formula	symmetry	system	measured	method	remark	computed band gap [eV]
rhombohedral CsGeBr₃	#160	using the r2SCAN-rVV10 relaxed structure	-	HSE06	-	1.5
Tl₂O	#166	-	-	rev-vdW-DF2	-	0.5
Cs3Cu2I5	Pnma	-	band gap = 3.8 eV (single crystal)	revPBE	it relaxed far from the starting structure	2.3
NaYTe₄O₁₀	#133	-	-	RPBE	-	3.1
wurtzite-stannite Cu₂ZnSiS₄	-	geometry: r2SCAN	band gap = 3.04 eV (orthorhombic, wurtzite-derived)	HSE06 with spin-orbit coupling	-	2.7
CdI2-type MgI₂	-	-	-	r²SCAN0	-	5.7
PbFCl-type BaClF	-	-	-	optB88-vdW	-	5.4
orthorhombic ZnGeN₂	-	geometry: r2SCAN	band gap = 3.2 eV (powder, diffuse reflectance at room temperature)	HSE06 with spin-orbit coupling	-	3.2
GdVO₄	#141	-	-	optB88-vdW	-	2.9
cubic perovskite LiBaF₃	-	-	band gap = 9.8 eV	HSEsol	-	8.7
Sn2P2Se6	P21/c	-	band gap = 1.73 eV (single crystal)	SCAN	-	1.5
Bi₂I₄O₁₃	#19	geometry: r2SCAN	-	HSE06	-	4.4
NaInTe₂	#140	-	-	PBE	-	0.6
marcasite-type RuAs₂	-	geometry: r2SCAN	optical gap = 0.8 eV (powder, 295 K, approximate, diffuse reflectance)	QSGW	-	0.9
α-Cd₃P₂	-	geometry: r2SCAN	band gap = 0.5 eV	HSE06 with spin-orbit coupling	-	0.7
tolbachite (CuCl₂)	-	-	-	PBE0	-	3.8
K₂Mn(SO₄)₂·2H₂O	#2	after r2SCAN+U structural relaxation	-	PBE0	-	6.7
grossular (Ca₃Al₂Si₃O₁₂)	-	-	-	PBE+D3	-	5.2
Li₂In₂GeS₆	#9	-	band gap = 3.45 eV	HSE06	-	3.2
NdVO₄	#141	-	optical gap = 3.72 eV (zircon, single crystal, 298 K, direct, optical absorption)	AM05	4f levels left out	3.0
half-Heusler DyNiSb	-	geometry: r2SCAN	band gap = 0.13 eV (quoted experiment)	DD-RSH-CAM	4f levels left out	0.2
ICl	#14	-	-	optB86b-vdW	-	1.6
Th₂Se₅	#60	geometry: r2SCAN	-	DD-RSH-CAM with spin-orbit coupling	-	1.2
monazite SmPO₄	-	-	-	r²SCANh	4f levels left out	7.4
NbBr₅	#2	using the r2SCAN-rVV10 relaxed structure	NbBr5 (phase not stated): band gap = 2.0 eV	B3LYP	it relaxed far from the starting structure	2.8
epsilon-FeSi	-	-	band gap = 0.07 eV (cubic B20, single crystal, infrared reflectivity)	optB88-vdW	-	0.2
LiBa₄Ga₅Se₁₂	#114	using the r2SCAN-rVV10 relaxed structure	-	HISS	-	3.3
Li₂Mo₂O₅(SeO₃)₂	#31	-	-	B3LYP	-	4.0
FeTe₂O₅Br	#14	-	-	PBE0	-	3.6
Si₂ON₂	#36	-	-	HSEsol	-	6.5
Ba₃Gd₂P₄S₁₆	#60	-	-	PBEsol	-	1.6
ZnSeO3	Pbca	-	-	r²SCAN0	-	7.0